We ran r2SCAN on the VZrHfN3(11-20) surface [P3m1] (d_slab = 4.7 Å) (remark: doubtful) and found that its density of states within about 0.2 eV of the Fermi energy is 0.571 states/eV per atom.
We ran MACE-MPA-0+D3(BJ) (machine-learned potential) on the zincblende AlP(110) surface (d_slab = 9.7 Å) and found that its surface formation energy is 1.13 J m-2.
We ran optB88-vdW on a freestanding sheet of GaInS2 [P63mc] (4 monolayers) and found that its hole effective mass (harmonic mean over directions) is 4.044 m₀.
In experiments on AlAs (F-43m), the ionisation energy is 6 eV. We ran vdW-DF on the (110) surface of zinc-blende AlAs [F-43m] (10.0 Å film) and found that its E_vac − E_VBM is 5.34 eV.
We ran r2SCAN on a neutral indium monovacancy (V(In)) in GaInS3 [R3c] (30-atom supercell, elemental reference states) (remark: doubtful: it includes the strain energy of another functional's geometry) and found that its ΔE_f is 5.69 eV.
As measured, VO2 (P21/c) has a work function of 4.81 eV. When the rutile VO2(001) surface [P42/mnm] (d_slab = 5.6 Å) is calculated with PBE, the workfunction is 4.80 eV.
When Al6Ag2ZnNb4Si3 [Pmm2] is calculated with PET-OMat-S (machine-learned potential) (remark: doubtful: the cell and its end members may not have kept one structure), the enthalpy of mixing ΔH_mix from the Pmm2 end members Nb4Zn3Al6Si3 and Nb4Ag3Al6Si3 is -19.54 meV/atom.
When TiTe2 (P-3m1) is measured, the formation enthalpy is -50.9 kcal/mol, or -0.736 eV/atom. We ran r2SCAN on 1T-TiTe2 [P-3m1] (remark: doubtful: it includes the strain energy of another functional's geometry) and found that its formation energy per atom is -0.83 eV/atom.
When a film, in (001) orientation, of In (film thickness ~13 Å) is calculated with PBE, the workfunction is 3.80 eV.
We ran WC on the FeNaO2(11-20) surface [R-3m] (d_slab = 5.7 Å) and found that its workfunction is 3.05 eV.
We ran PBEsol on AlGa2PAs2 [Pm] and found that its average distance between Ga and its 4 nearest neighbours is 2.426 angstrom.
When Bi4Pt4GdLa3 [P-43m] is calculated with SevenNet-0+D3(BJ) (machine-learned potential), the average volume per atom is 26.6 A^3/atom.
When In2Sc2YN5 [I4mm] is calculated with PBE (remark: without LO-TO splitting), the highest optical phonon frequency at Γ is 596 cm-1.
When a neutral Hf vacancy in FeB-type HfSi [Pnma] (32-atom cell) is calculated with PBE, the density of states within about 0.4 eV of the Fermi energy is 0.367 states/eV per atom.
Experiment gives TaC (Fm-3m) a work function of 4.38 eV. When the (110) surface of rock-salt TaC [Fm-3m] (12.6 Å film) is calculated with r²SCAN+rVV10, the workfunction is 4.08 eV.
We ran r²SCAN+rVV10 on the (010) surface plane of scotlandite (PbSO3) (d_slab = 8.0 Å) and found that its calculated band gap is 2.85 eV.